{"formula": "WSn3Te8", "sg": "P-6m2", "case": "on the lattice of WMo3Te8", "xc": "rVV10", "mean NN distance [Å]": 2.986, "average distance from the Sn site to its 6 nearest neighbors [Å]": 3.070}
{"formula": "YSc₂InN₄", "sg": "No. 166", "case": "+2% biaxial strain in the (10-10) plane, other dimensions held", "xc": "DFT (PBEsol)", "mean NN distance [Å]": 2.300, "shortest Y–neighbor distance in the first coordination shell [Å]": 2.395, "longest Y–neighbour distance in the first coordination sphere [Å]": 2.404}
{"formula": "WMoTe₄", "sg": "No. 187", "case": "+4.5% biaxial strain in the (0001) plane, other dimensions held", "xc": "rev-vdW-DF2", "mean NN distance [Å]": 2.769, "shortest W–neighbor distance in the first coordination shell [Å]": 2.770, "longest W–neighbour distance in the first coordination sphere [Å]": 2.770}
{"formula": "Sr₂TiRuO₆", "sg": "No. 123", "case": "+1.5% shear strain between [100] and [001]", "xc": "DFT (PBE)", "mean NN distance [Å]": 2.119, "shortest Sr–neighbor distance in the first coordination shell [Å]": 2.752, "longest Sr–neighbour distance in the first coordination sphere [Å]": 2.849}
{"formula": "TaVS2Se2", "case": "sheet", "xc": "DFT (PBEsol)", "mean NN distance [Å]": 2.423, "vertical height h between the lowest and highest atoms [Å]": 3.362, "length of lattice vector a [Å]": 3.306, "unit-cell parameter b [Å]": 5.745, "average distance from the V site to its 6 nearest neighbors [Å]": 2.412}
{"formula": "SnPtTe4", "case": "sheet", "xc": "r2SCAN meta-GGA", "mean NN distance [Å]": 2.745, "vertical height h between the lowest and highest atoms [Å]": 3.290, "length of lattice vector a [Å]": 4.050, "unit-cell parameter b [Å]": 7.017, "average distance from the Te site to its 3 nearest neighbors [Å]": 2.818}
{"formula": "Eu3FeO", "sg": "Pm-3m", "case": "on the lattice of Eu3GaO", "xc": "DFT (PBE)", "mean NN distance [Å]": 2.681, "average distance from the Fe site to its 12 nearest neighbors [Å]": 3.501}
{"formula": "orthorhombic perovskite lanthanum manganite", "case": "+1.6% biaxial strain in the (001) plane, other dimensions held", "xc": "r2SCAN meta-GGA", "mean NN distance [Å]": 2.093, "shortest La–neighbor distance in the first coordination shell [Å]": 2.431, "longest La–neighbour distance in the first coordination sphere [Å]": 2.814}
{"formula": "rock-salt cobalt(II) oxide", "xc": "DFT (PBE)", "remark": "not the ground state", "mean NN distance [Å]": 2.122, "length of lattice vector a [Å]": 4.243, "average distance from the Co site to its 6 nearest neighbors [Å]": 2.122, "measured": "a = 4.267 Å (diffraction)"}
{"formula": "SnSeTe", "case": "two-dimensional crystal, +2.4% biaxial strain in its plane", "xc": "DFT (PBEsol)", "mean NN distance [Å]": 2.820, "vertical height h between the lowest and highest atoms [Å]": 3.317, "shortest Sn–neighbor distance in the first coordination shell [Å]": 2.769, "longest Sn–neighbour distance in the first coordination sphere [Å]": 2.921}
{"formula": "Ta₂V₂CN₃", "sg": "No. 156", "case": "on the lattice of Ta2Nb2CN3", "xc": "DFT (PBE)", "mean NN distance [Å]": 2.188, "average distance from the V site to its 6 nearest neighbors [Å]": 2.188}
{"formula": "α-lithium metaborate", "case": "-2.25% uniaxial strain along [001], other dimensions held", "xc": "DFT (PBEsol)", "mean NN distance [Å]": 1.493, "shortest O–neighbor distance in the first coordination shell [Å]": 1.331, "longest O–neighbour distance in the first coordination sphere [Å]": 1.412}
{"formula": "Ni₄SiGe₃", "sg": "No. 6", "case": "+1.2% shear strain between [001] and [010]", "xc": "r2SCAN meta-GGA", "mean NN distance [Å]": 2.310, "shortest Ge–neighbor distance in the first coordination shell [Å]": 2.319, "longest Ge–neighbour distance in the first coordination sphere [Å]": 2.818}
{"formula": "VW2MoS8", "sg": "P-6m2", "case": "on the lattice of NbW2MoS8", "xc": "PBE+D3(BJ)", "mean NN distance [Å]": 2.398, "average distance from the V site to its 6 nearest neighbors [Å]": 2.356}
{"formula": "PbGeO₄", "sg": "No. 65", "case": "on the lattice of TiGeO4", "xc": "DFT (PBE)", "mean NN distance [Å]": 1.866, "average distance from the Pb site to its 6 nearest neighbors [Å]": 2.059}
{"formula": "Mg2ZnO3", "sg": "C2/m", "case": "-3% biaxial strain in the (001) plane, other dimensions held", "xc": "DFT (PBEsol)", "mean NN distance [Å]": 2.055, "shortest Zn–neighbor distance in the first coordination shell [Å]": 2.075, "longest Zn–neighbour distance in the first coordination sphere [Å]": 2.135}
{"formula": "CaTaNb2O6", "sg": "Amm2", "case": "on the lattice of SrTaNb2O6", "xc": "DFT-LDA", "mean NN distance [Å]": 2.015, "average distance from the Ca site to its 10 nearest neighbors [Å]": 2.619}
{"formula": "Fe₃Co₂Ni", "sg": "No. 65", "case": "-1.5% uniaxial strain along [010], other dimensions held", "xc": "DFT (PBE)", "mean NN distance [Å]": 2.438, "shortest Co–neighbor distance in the first coordination shell [Å]": 2.424, "longest Co–neighbour distance in the first coordination sphere [Å]": 3.022}
{"formula": "MgCdSn₂O₆", "sg": "No. 8", "case": "-3% uniaxial strain along [100], other dimensions held", "xc": "DFT (PBE)", "mean NN distance [Å]": 2.041, "shortest O–neighbor distance in the first coordination shell [Å]": 1.972, "longest O–neighbour distance in the first coordination sphere [Å]": 2.244}
{"formula": "SnGeSe₂", "case": "two-dimensional crystal, +4.5% biaxial strain in its plane", "xc": "rev-vdW-DF2", "mean NN distance [Å]": 2.631, "vertical height h between the lowest and highest atoms [Å]": 8.298, "shortest Sn–neighbor distance in the first coordination shell [Å]": 2.742, "longest Sn–neighbour distance in the first coordination sphere [Å]": 2.837}
{"formula": "WMo₃Te₈", "sg": "No. 187", "case": "+2.4% biaxial strain in the (0001) plane, other dimensions held", "xc": "rev-vdW-DF2", "mean NN distance [Å]": 2.750, "shortest W–neighbor distance in the first coordination shell [Å]": 2.753, "longest W–neighbour distance in the first coordination sphere [Å]": 2.753}
{"formula": "Ti₂Se₃S₃", "case": "two-dimensional crystal", "xc": "DFT (PBE)", "mean NN distance [Å]": 2.370, "vertical height h between the lowest and highest atoms [Å]": 5.948, "length of lattice vector a [Å]": 3.498, "unit-cell parameter b [Å]": 5.208, "average distance from the Ti site to its 8 nearest neighbors [Å]": 2.613}
{"formula": "HfTa3C4", "sg": "Pm-3m", "case": "+3% biaxial strain in the (111) plane, other dimensions held", "xc": "DFT (PBE)", "mean NN distance [Å]": 2.302, "shortest Hf–neighbor distance in the first coordination shell [Å]": 2.302, "longest Hf–neighbour distance in the first coordination sphere [Å]": 2.302}
{"formula": "W₂CoAg", "sg": "No. 47", "case": "on the lattice of Ru2CoAg", "xc": "DFT (PBE)", "mean NN distance [Å]": 2.588, "average distance from the W site to its 11 nearest neighbors [Å]": 2.676}
{"formula": "HfZrGe₂O₈", "sg": "No. 21", "case": "on the lattice of HfZrMo2O8", "xc": "DFT (PBE)", "mean NN distance [Å]": 2.003, "average distance from the Ge site to its 6 nearest neighbors [Å]": 2.004}
{"formula": "Mo2Se3Te", "case": "sheet", "xc": "DFT (PBE)", "mean NN distance [Å]": 2.574, "vertical height h between the lowest and highest atoms [Å]": 3.553, "length of lattice vector a [Å]": 3.378, "unit-cell parameter b [Å]": 5.839, "average distance from the Mo site to its 6 nearest neighbors [Å]": 2.592}
{"formula": "monoclinic Cu₆Sn₅", "case": "+3% biaxial strain in the (001) plane, other dimensions held", "xc": "r2SCAN meta-GGA", "mean NN distance [Å]": 2.639, "shortest Cu–neighbor distance in the first coordination shell [Å]": 2.578, "longest Cu–neighbour distance in the first coordination sphere [Å]": 2.927}
{"formula": "lithium aluminide", "sg": "No. 227", "case": "on the lattice of LiIn", "xc": "DFT (PBEsol)", "mean NN distance [Å]": 2.933, "average distance from the Al site to its 8 nearest neighbors [Å]": 2.933}
{"formula": "14H-silicon carbide", "case": "+1.6% biaxial strain in the (0001) plane, other dimensions held", "xc": "DFT (PBEsol)", "mean NN distance [Å]": 1.901, "shortest Si–neighbor distance in the first coordination shell [Å]": 1.899, "longest Si–neighbour distance in the first coordination sphere [Å]": 1.914}
{"formula": "TaNbCN", "sg": "Cm", "case": "+2.4% uniaxial strain along [100], other dimensions held", "xc": "DFT (PBE)", "mean NN distance [Å]": 2.239, "shortest Nb–neighbor distance in the first coordination shell [Å]": 2.232, "longest Nb–neighbour distance in the first coordination sphere [Å]": 2.323}
{"formula": "ZrVO4", "sg": "Pmc21", "case": "on the lattice of TiVO4", "xc": "DFT (PBEsol)", "mean NN distance [Å]": 1.859, "average distance from the Zr site to its 5 nearest neighbors [Å]": 2.013}
{"formula": "Al₇GaN₄P₄", "sg": "No. 6", "case": "+3% shear strain between [010] and [001]", "xc": "DFT (PBEsol)", "mean NN distance [Å]": 2.048, "shortest N–neighbor distance in the first coordination shell [Å]": 1.923, "longest N–neighbour distance in the first coordination sphere [Å]": 2.137}